Calculated properties

| Compound | Space group | Case | Method | Remark | Result | measured |
|---|---|---|---|---|---|---|
| triclinic CaGe2O5 | - | under biaxial strain of -2.25% in the (001) plane | optB86b-vdW | - | calculated energy gap 3.07 eV | - |
| Ga6AlN2Sb5 | Cm | - | PET-OMat-S (machine-learned potential) | - | lowest zone-centre optic mode frequency (negative when imaginary) -92.92 cm-1 | - |
| CrW3C2N2 | P3m1 | - | OFR2 | - | density of states within about 0.2 eV of the Fermi energy 0.346 states/eV per atom | - |
| orthorhombic BaCu2Se2 | - | under biaxial strain of +1.5% in the (001) plane | LDA | - | strain energy per atom 3.437 meV/atom; mean in-plane normal stress in the tension-positive convention 1.804 GPa | - |
| Co2PtPd | Pmmm | - | HSE06 | - | density of states within about 0.2 eV of the Fermi energy 0.452 states/eV per atom; electron spin polarization in an energy window around EF -49.02 %; largest on-site spin moment 2.358 μB | - |
| ordered Hf0.2Ti0.8N | Immm | -0.5% axial strain in the [010] direction | PET-OMat-S (machine-learned potential) | - | atomic volume 10.1 Å3/atom | - |
| Cr3Ge | Fm-3m | +1% biaxial strain in the (111) plane | HSE06 | - | density of states within about 0.2 eV of the Fermi energy 0.419 states/eV per atom; electron spin polarization in an energy window around EF -94.50 %; largest on-site spin moment 3.217 μB | - |
| Co3Pt | I4/mmm | -1.5% uniaxial strain along [001] | PBEsol | - | lattice constant a 3.627 Å; lattice parameter c 14.19 Å; crystal density 13.24 g cm⁻³; average nearest-neighbor distance 2.536 Å; d_min(Co–first shell) 2.535 Å; maximum distance from Co to its first-shell neighbors 2.565 Å | - |
| LuCrRh6 | P4/mmm | - | MACE-MPA-0 (machine-learned potential) | - | lowest zone-centre optic mode frequency (negative when imaginary) 89.37 cm-1 | - |
| Zr4CrS4 | I4/m | - | r2SCAN | - | crystal density 5.289 g cm⁻³; average nearest-neighbor distance 2.602 Å; lattice constant a 9.796 Å; lattice parameter c 3.567 Å; mean distance between the zirconium site and the 7 closest atoms 2.686 Å | - |
| Ca4Mg2As2BiSb | Cm | +1% axial strain in the [001] direction | PBE0 | - | calculated energy gap 2.24 eV | - |
| Fe2Ru9Cu | P4/mmm | under biaxial strain of +1.5% in the (001) plane | PBEsol+SOC | - | net magnetic moment μ 0.09 μB per atom | - |
| Ag | - | - | r2SCAN | - | atomic volume 17.3 Å3/atom | volume 17.05 Å³/atom (293 K, diffraction) |
| Hg2SiTe4 | C2 | - | HSE06 | - | calculated energy gap 1.23 eV | - |
| MgLi2SiS4 | C2 | - | HSE03 | - | calculated energy gap 4.27 eV | - |
| MgSnPBi | I212121 | - | r2SCAN | doubtful: the gap is so narrow that the bands may be inverted | hole effective mass (harmonic mean over directions) 0.085 m_0 | - |